DFT results

Crystal & Symmetry & Case & Method & Remark & Result & lab value \\
\hline
MgCdGa4O8 & R3m & - & MACE-MPA-0 (machine-learned potential) & - & elastic constant C$_{44}$ 48.84 GPa; highest Γ-point phonon frequency of the simulation cell 724.7 cm-1; ν (Hill average) 0.339; longitudinal wave velocity of the polycrystalline aggregate 6.354 km/s; speed of sound (shear waves, polycrystal) 3.134 km/s; elastic Debye temperature θ$_D$ 466.5 K & - \\
NaCl-type HLi & - & - & GGA-PBEsol & - & a 3.974 Å; density 0.841 g cm⁻³; average distance from each atom to its closest neighbor 1.987 Å; average distance from Li to its 6 nearest neighbors 1.987 Å & a = 4.08 Å (NaCl type, 298 K), density 0.775 g/cm³ (fcc) \\
Co$_3$Ge$_2$(11$\bar{2}$0) surface & P$\bar{6}$m2 & 7.7-Å-thick slab & GGA-PBE & doubtful: it includes the strain energy of another functional's geometry & surface formation energy 1.39 J m⁻² & - \\
ordered Hf$_{0.5}$Ti$_{0.5}$O$_2$ & I$\bar{4}$m2 & - & DFT-LDA & - & density 6.535 g cm⁻³; average distance from each atom to its closest neighbor 1.963 Å; average distance from Hf to its 6 nearest neighbors 2.039 Å & Hf0.5Ti0.5O2 (Pbcn): density 7.21 g/cm³ \\
S$_3$TeWZr & - & two-dimensional structure & r²SCAN & doubtful & E$_{vac}$ − E$_F$ 5.41 eV & - \\
PtSeTe & P3m1 & (11-20) surface, 3.9 Å film & GGA-PBEsol & - & computed VBM–CBM gap 0.51 eV & - \\
BaB6 & Pm-3m & - & r²SCAN & - & a 4.268 Å & a = 4.268 Å (diffraction) \\
A15 Nb3Sn & Pm-3n & - & MACE-MPA-0 (machine-learned potential) & - & ΔE$_f$ -0.20 eV/atom & NbSn0.3333 (alloy, Pm-3n): formation enthalpy -21.59 kJ/mol, or -0.1678 eV/atom (298 K, Knudsen effusion mass spectrometry at high temperature) \\
O3-NaO$_2$Sc & - & Pb$_\text{Sc}$, 1 of 7 replaced & GGA-PBEsol & - & total spin magnetic moment of the cell 0.996 μ_B; highest spin magnetic moment among all atomic sites 0.220 μ_B & - \\
ordered Ge$_{0.4}$Si$_{0.6}$ & C2/m & In$_\text{Ge}$ (next to 3 Ge and 1 Si), 1 of 12 replaced & GFN1-xTB (tight binding) & - & computed energy of the lowest unoccupied state relative to the highest occupied state 0.000 eV & - \\
SSeW & P$\bar{3}$m1 & two-dimensional structure, layer number N = 1 & PBE0@PBE & doubtful & CBM depth below vacuum 2.64 eV & - \\
Cu & - & neutral N$_\text{i}$, supercell of 27 atoms & GGA-PBE & - & density of states N(E) averaged over approximately E$_F$ ± 0.4 eV 0.317 states/eV per atom & - \\
AsNa(100) surface & P2$_1$2$_1$2$_1$ & 8.9-Å-thick slab & SevenNet-0 (machine-learned potential) & - & surface formation energy 0.29 J m⁻² & - \\
Cs$_2$FN & - & slab model of the (100) surface, thickness ≈ 7 Å, indices referred to the ordered cell, Na substituted for the outermost Cs & GGA-PBEsol & - & average distance from each atom to its closest neighbor 2.236 Å; geometric thickness (center to center of the outermost atoms) 4.508 Å; distance from a substituent to the closest unsubstituted atom of the slab 2.345 Å & - \\
Ti5Ni2PdSi8 & Pm & - & GGA-PBEsol & - & density 5.155 g cm⁻³; average distance from each atom to its closest neighbor 2.422 Å; a 6.248 Å; unit cell dimension b 3.685 Å; cell length c 9.660 Å; β (conventional cell) 94.92 ° & - \\
TiNbRu2 & P4/mmm & (110) surface, 6.5 Å film & GGA-PBE & - & surface formation energy 2.29 J m⁻² & - \\